{"compound": "InAl3P3As", "space_group": "P3m1", "method": "r²SCAN+D3(BJ)", "calculated band gap [eV]": 1.75}
{"compound": "Y₈P₄TeSe₃", "space_group": "Imm2", "system": "under an applied pressure of 1 GPa", "method": "SG4", "calculated band gap [eV]": 0.00}
{"compound": "MnFeIr₂Co₂Pb₂", "space_group": "P4̄m2", "system": "at the lattice parameters of MnFeIr₂Co₂Ga₂", "method": "r²SCAN", "calculated band gap [eV]": 0.00}
{"compound": "C₂N₂Te₃", "space_group": "Pnma", "method": "HSE06", "calculated band gap [eV]": 2.29}
{"compound": "HfZrNb₂Ga₂", "space_group": "I4mm", "method": "rMS-RPBEl", "calculated band gap [eV]": 0.00}
{"compound": "C₇H₇NO₂S₄", "space_group": "P2₁/c", "system": "under an applied pressure of 1 GPa", "method": "DD-RSH-CAM", "calculated band gap [eV]": 3.21}
{"compound": "LaAuSi", "space_group": "P63mc", "system": "on the lattice of LaAuGe", "method": "PBEsol", "calculated band gap [eV]": 0.00}
{"compound": "ScNb₂O₆", "space_group": "P2₁", "method": "HSE06", "calculated band gap [eV]": 0.00}
{"compound": "C₄Cl₆", "space_group": "C2/m", "system": "under an applied pressure of 1.5 GPa", "method": "HSE06+D3", "calculated band gap [eV]": 5.47}
{"compound": "MgZn2O3", "space_group": "P3m1", "method": "PBEsol", "calculated band gap [eV]": 1.18, "measured": "MgZn2O3 (alloy, P63mc): band gap = 3.99 eV (film, optical transmission)"}
{"compound": "Ti₅Ir₃Ga₂", "space_group": "P3m1", "method": "r²SCAN", "calculated band gap [eV]": 0.00}
{"compound": "Ba₂CdSeO₆", "space_group": "Fm3̄m", "method": "HSEsol", "calculated band gap [eV]": 1.87}
{"compound": "PbMn2Cl6", "space_group": "P-31m", "system": "-1% uniaxial strain along [0001]", "method": "r²SCAN", "calculated band gap [eV]": 3.06}
{"compound": "Cu2SnP2", "space_group": "I-42d", "method": "HSE06", "calculated band gap [eV]": 0.00}
{"compound": "MgGeN2", "space_group": "R-3m", "system": "+1% uniaxial strain along [1-100], other dimensions held", "method": "r²SCAN+D3(BJ)", "calculated band gap [eV]": 3.03, "measured": "MgGeN2 (Pna21): band gap = 4.28 eV (film, optical transmittance)"}
{"compound": "In₂AlGaSe₆", "space_group": "P1", "system": "+2.25% strain applied along the [001] axis", "method": "PBEsol0", "calculated band gap [eV]": 2.52}
{"compound": "C₁₄H₁₂F₁₂I₂N₂", "space_group": "P1̄", "method": "HISS", "calculated band gap [eV]": 5.73}
{"compound": "MgPt₄Ga₃", "space_group": "R3̄m", "system": "under an applied pressure of 8 GPa", "method": "PBEsol", "calculated band gap [eV]": 0.00}
{"compound": "Zr₄RuSi₄", "space_group": "C2/m", "system": "[010], [001] shear strain component = +2.4%", "method": "r²SCAN", "calculated band gap [eV]": 0.00}
{"compound": "Al3Se2S", "space_group": "C2/m", "system": "Immm order", "method": "HSE06", "calculated band gap [eV]": 0.00}
{"compound": "AsTe", "space_group": "Cmcm", "method": "optB88-vdW", "calculated band gap [eV]": 0.00}
{"compound": "Pb₂Mg₂SSe₃", "space_group": "P4mm", "system": "under an applied pressure of 6 GPa", "method": "HSE06", "calculated band gap [eV]": 1.32}
{"compound": "MgLi₂SiS₄", "space_group": "I4̄2m", "method": "HSE06", "calculated band gap [eV]": 4.33}
{"compound": "Au₃Cu", "space_group": "Pm3̄m", "system": "ε_biax = +2% in the (110) plane, all other strains zero", "method": "r²SCAN", "calculated band gap [eV]": 0.00, "measured": "unstrained Au3Cu (ordered L1_2, Pm-3m): band gap = 0 eV (metallic, no gap)"}